DFT results

Formula	Space group	System	Method	Calculated E_g [eV]	observed
O3 Sr1 Ti1	#148	+3% (101̄0) biaxial strain	DFT (PBEsol)	3.5	unstrained O3 Sr1 Ti1 (perovskite): band gap = 3.2 eV (indirect, approximate)
Nb1 O4 Sc1	#216	keeping the AlNbO₄ lattice	DD-r2SCANH	8.9	Nb1 O4 Sc1 (P2/c): optical gap = 4.8 eV (from a fit with excitons, not a Tauc plot, at room temperature, by diffuse reflectance, on a powder)
Bi2 S2 Te1	#12	[100] axis strained uniaxially by -0.75%	PBE0	2.3	-
Ag1 Al7	#12	keeping the CuAl₇ lattice	hybrid DFT (HSE06)	0.0	-